Calculated properties

compound, symmetry, case, measured, functional, remark, result
Nb1 O4 Ta1, P2₁/c, -0.5% biaxial strain in the (010) plane, -, DFT (r2SCAN), -, longest O bond length in the first coordination shell 2.097 angstrom; out-of-plane strain normal to (010) 0.605 %
Ge9 Si1, I4̄m2, -, -, Tersoff (force field), -, softest optical mode frequency at q = 0 (negative if unstable) 81.53 cm⁻¹
Ga1 In3 Se2 Te2, P3m1, -, -, rSCAN, doubtful: it includes the strain energy of another functional's geometry, E_f -0.5 eV per atom
Ba1 Bi1 Na1 O6 Zr1, P4/nmm, -1% uniaxial strain along [110], -, DFT-PBE, -, energy relative to the unstrained structure 1.270 meV per atom; uniaxial normal stress (compression negative) -2.546 GPa
Re1 S4 W1, P6̄m2, at 3 GPa, -, optB88-vdW, -, "near-Fermi-level density of states (DOS, window half-width ≈ 0.2 eV) 0.572 states/eV per atom; maximum local spin moment 0.000 μ_B"
Al1 Ga1 O3, R3̄, -1.2% uniaxial strain along [0001], -, DFT-PBE, -, strain averaged over the two transverse directions 0.247 %
Bi1 Li2 Nb1 O6, R3̄, -, -, SCAN, -, computed minimum vertical band gap 1.832 eV
ZrS₂ (zirconium disulfide), P2₁/c, +1.6% biaxial strain in the (010) plane, -, DFT-PBEsol, -, CBM effective mass 0.55 m₀
Hf1 O6 Sr2 Zr1, Pmm2, -, -, WC, doubtful: it includes the strain energy of another functional's geometry, E_f -3.5 eV per atom
SnGe3Si8, P3m1, -, -, GFN1-xTB (tight binding), -, volume per atom 23 A^3/atom
Mg2CoZn2O5, R-3m, -, -, DFT (r2SCAN), -, magnetic moment 0.3 μ_B/atom
Hf2 S6 Ti1, -, "atomically thin sheet, +1.5% biaxial strain in its plane", -, DFT-PBEsol, -, electron affinity (EA) 5.6 eV
Cu1 F12 Mn1 Rh2, P1̄, -, -, PET-OMat-S (machine-learned potential), not the ground state, volume per atom 13 A^3/atom
Li3 O16 Ti8, P4̄m2, -1.5% uniaxial strain along [001], -, CHGNet 0.3.0 (machine-learned potential), -, volume per atom 11 A^3/atom
MnFe3Pd4, I4/mmm, -, -, DFT-PBE, -, volume per atom 14 A^3/atom
alpha-cristobalite germanium dioxide, P4₁2₁2, -, "a = 4.99, c = 7.06 Å (α-cristobalite type); GeO2 (tetragonal, P42/mnm): density 6.24 g/cm³", DFT-PBEsol, -, "density 3.898 g/cm³; avg. NN distance rNN 1.754 angstrom; lattice constant a 4.980 angstrom; ⟨dNN⟩ (Ge site, 4-fold coordination) 1.756 angstrom"
S4 Sn1 Zr1, -, "atomically thin sheet, -1% uniaxial strain in its plane, at right angles to a shortest lattice vector", -, hybrid DFT (HSE06), -, computed band gap 1.2 eV
wurtzite gallium nitride, P6₃mc, +1.2% uniaxial strain along [1-100], "unstrained GaN (wurtzite, P63mc): band gap 3.4 eV (optical)", HSE06@PBE, -, computed band gap 3.1 eV
Ag2 O6 Sb1 Ta1, R3̄, -, -, DFT-PBE, -, volume per atom 12 A^3/atom
Al1 As1 B2 P2, P3m1, +1% biaxial strain in the (10-10) plane, -, DFT-PBE, -, computed band gap 0.0 eV
Na2Zn3Te4, P-43m, -0.5% biaxial strain in the (111) plane, -, MACE-MPA-0 (machine-learned potential), -, energy relative to the unstrained structure 0.204 meV per atom; average in-plane stress (tensile positive) -0.209 GPa
C1 N4 Ta2 W3, P6̄m2, -, -, DFT (r2SCAN), -, lattice constant a 2.919 angstrom; length of lattice vector c 14.38 angstrom; density 15.35 g/cm³; avg. NN distance rNN 2.187 angstrom; shortest Ta nearest-neighbour distance 2.213 angstrom; longest Ta bond length in the first coordination shell 2.305 angstrom
Pb1 Se1 Sn1 Te1, Pmn2₁, at 6 GPa, -, GW (G0W0 from PBE), doubtful: the gap is so narrow that the bands may be crossed or inverted, computed minimum vertical band gap 0.558 eV
Cd3 Se4 Zn1, P3m1, -, -, PW91, -, CBM effective mass 0.07 m₀
Na2La2Zr3O10, I4/mmm, at 2 GPa, -, DFT-PBEsol, -, CBM effective mass 0.79 m₀
CuAl2-type chromium diantimonide, -, no spin, "CrSb2 (loellingite, Pnnm): density 7.24 g/cm³", DFT-PBE, -, lattice constant a 6.465 angstrom; length of lattice vector c 5.597 angstrom; density 8.389 g/cm³; avg. NN distance rNN 2.801 angstrom
O5 Sn1 W1, Pmc2₁, "+2% uniaxial strain along [001], other dimensions held", -, DFT-PBEsol, -, εs 8
LuTaO₄ (lutetium tantalate), P4̄m2, -, -, DFT (r2SCAN), -, directionally averaged hole effective mass (harmonic mean) 1.299 m₀
Cs1 F6 Fe1 Hg1, Imma, -, -, DFT (r2SCAN), -, maximum local spin moment 4.260 μ_B
Ca3 P1 Sb1, Pmm2, -2.25% biaxial strain in the (010) plane, -, DFT-PBEsol, without LO-TO splitting, maximum zone-center phonon frequency (no LO-TO splitting) 276 cm⁻¹
Ge5 Si9, C2, -0.8% biaxial strain in the (001) plane, -, MACE-MPA-0 (machine-learned potential), -, volume per atom 21 A^3/atom
Al2 N3 Y1, P2₁/m, -, -, DFT (r2SCAN), -, "density 4.741 g/cm³; avg. NN distance rNN 2.020 angstrom; lattice constant a 5.659 angstrom; lattice parameter b 3.047 angstrom; length of lattice vector c 7.517 angstrom; ∠(a, c) of the conventional cell 92.56 degrees"